formula	space group	system	method	remark	net spin moment [Bohr magnetons per atom]	expt.
CoPd3	P4/mmm	+2% biaxial strain in the (001) plane, other dimensions held	SOGGA	-	0.75	unstrained CoPd3 (alloy, Fm-3m): saturation moment per atom = 0.85 μB (magnetic induction)
InCrO2	R-3m	+0.5% biaxial strain in the (11-20) plane	HLE17	-	0.76	-
triclinic CuSnF6	P-1, no. 2	-1.5% uniaxial strain parallel to [010]	HSE	-	0.12	-
hexagonal CrNi2	P6_3/mmc, no. 194	keeping the CrRh2 lattice	GGA-PBEsol	-	0.26	-
antiperovskite Co3PdN	-	-	BEEF-vdW	-	1.05	-
V6Mn4CoPd	I4/mmm	-	optB88-vdW	-	0.27	-
tetragonal MgTaCo2	P4/mmm, no. 123	-0.8% isotropic strain within the (001) plane	LDA	-	0.00	-
VCrRu2	P4/mmm	-	LDA	-	0.58	-
cubic RuCo2Ga	Fm-3m, no. 225	-	r²SCAN	-	1.22	-
rhombohedral FeAuF6	R-3, no. 148	-0.8% isotropic strain within the (10-10) plane	r²SCAN	-	0.38	-
cubic TiMnRhSn	F-43m, no. 216	keeping the TiMnRhGe lattice	optB88-vdW	-	0.00	-
YbLuCo4	I-4m2	-	PBEsol+SOC	4f moments left out	0.72	-